When an atomically thin sheet of Bi2MnTe4 (space group R-3m, No. 166) (2-layer) is calculated with PBE+D3(BJ) (remark: not the ground state), the calculated band gap is 0.46 eV. Measurements on Bi2MnTe4 (R-3m) find a band gap of 0.06 eV (film, 2 layers, 7 eV laser ARPES).
When the (1 0 0) In3PAsSb surface (space group Imm2, No. 44) (d_slab = 10.9 Å) is calculated with HSE06, the calculated band gap is 1.19 eV.
When the (11-20) surface of rhombohedral LaAlO3 (space group R-3c) (10.7 Å film) is calculated with PBE0, the calculated band gap is 5.96 eV. Experiment gives bulk LaAlO3 (perovskite, R-3c) a band gap of 5.6 eV.
When an atomically thin sheet of ordered In0.5AlGa0.5Se3 (space group Cm, No. 8) (2-layer) is calculated with HSE06@PBE, the calculated band gap is 1.07 eV.
We ran PBEsol on the (0 0 1) orthorhombic SnTi3 surface (d_slab = 7.0 Å) and found that its calculated band gap is 0.00 eV.
We ran revPBE on the (111) surface of antifluorite Mg2Sn (space group Fm-3m) (15.7 Å film) (remark: doubtful: the gap is so narrow that the bands may be crossed or inverted) and found that its calculated band gap is 0.06 eV. Measurements on bulk Mg2Sn (Fm-3m) find a band gap of 0.33 eV (0 K, indirect).
When ordered Sn0.25Si0.25Ge0.5O2 (space group P-1, No. 2) is calculated with PBE0@PBE, the calculated band gap is 4.52 eV.
When Co3Ge2 (space group P-6m2) is calculated with PBE, the calculated band gap is 0.00 eV.
When an atomically thin sheet of ZnSnSe2 (space group R3m, No. 160) (1 layer thick) is calculated with HSE06@PBE, the calculated band gap is 2.08 eV.
When the (0 1 0) Cd2Pb3Se5 surface (space group C2/m, No. 12) (d_slab = 12.0 Å) is calculated with LAK, the calculated band gap is 1.51 eV.
When Sn3ZrSi4S2O14 (space group Pm, No. 6) is calculated with HSE06@PBE, the calculated band gap is 2.66 eV.
We ran PBE on Pt5Ni3GeSi7 (space group Pm, No. 6) and found that its calculated band gap is 0.00 eV.
When NiPd2PtSi4 (space group Pm, No. 6) is calculated with LAK, the calculated band gap is 0.00 eV.
When the (1 1 0) CuNiFeCr surface (space group P4mm, No. 99) (d_slab = 6.9 Å) is calculated with PBEsol, the calculated band gap is 0.00 eV.
We ran HSE06@PBE on a (10-10) slab of cadmium telluride (thickness of about 12 Å, with substitution of the outermost Te by S) and found that its calculated band gap is 1.78 eV.
We ran HSE06 on a sheet of GeSb2Se2Te2 (space group R3m) (1 layer) (remark: doubtful: the step to a band edge, which was taken from another method's bands, may not hold here) and found that its calculated band gap is 0.80 eV.
We ran PBEsol on the (0 1 0) NiPdSi surface (space group Amm2, No. 38) (d_slab = 5.6 Å) and found that its calculated band gap is 0.00 eV.
We ran r2SCAN on the (0 0 1) rutile tin dioxide surface (d_slab = 4.9 Å) and found that its calculated band gap is 0.78 eV. In the lab, SnO2 (P42/mnm) shows a band gap of 3.5 eV (n-type electrode).
When a (1 1 1) slab of purple plague (AuAl2) (space group Fm-3m, No. 225) (d_slab = 6.9 Å) is calculated with PBEsol, the calculated band gap is 0.00 eV. When bulk AuAl2 (Fm-3m) is measured, the band gap is 0 eV (a metal, no gap).
We ran HSE06 on the (11-20) ordered In0.5Al0.5P0.5As0.5 surface (space group R3m, No. 160) (d_slab = 4.1 Å) and found that its calculated band gap is 2.66 eV.
When AlSrGe (space group P-6m2, No. 187) is calculated with PBEsol+D3(BJ), the calculated band gap is 0.00 eV. Measurements on it find a band gap of 0 eV (a metal, no gap).
We ran r2SCAN on tetragonal PbTiO3 (space group P4mm) and found that its calculated band gap is 2.29 eV.
We ran PBE on the (0 1 0) alpha-zirconium monosilicide surface (d_slab = 7.6 Å) and found that its calculated band gap is 0.00 eV. When bulk ZrSi (B27, Pnma) is measured, the band gap is 0 eV (metallic, no gap).
We ran r2SCAN on a (100) slab of LaSbTe (thickness t ≈ 9 Å (ordered-cell indices)) and found that its calculated band gap is 0.32 eV.